First-principles data

GFN1-xTB (tight binding) predicts that W₂Mo₂Se₇Te in P3m1 (+3% (0001) biaxial strain) has a volume of 20.2 Å³ per atom.
DFT-PBE gives SnWO₅ in Pm (+3.6% uniaxial deformation along [001]) a volume of 14.2 Å³ per atom.
DFT-PBE gives Cd3PbS3Se in P3m1 a volume of 29.4 Å³ per atom.
When LaF3 (P-3c1) is measured, the volume is 13.74 Å³/atom (diffraction). PET-OMat-S (machine-learned potential) predicts that LaF3 in Pm-3m has a volume of 25.7 Å³ per atom.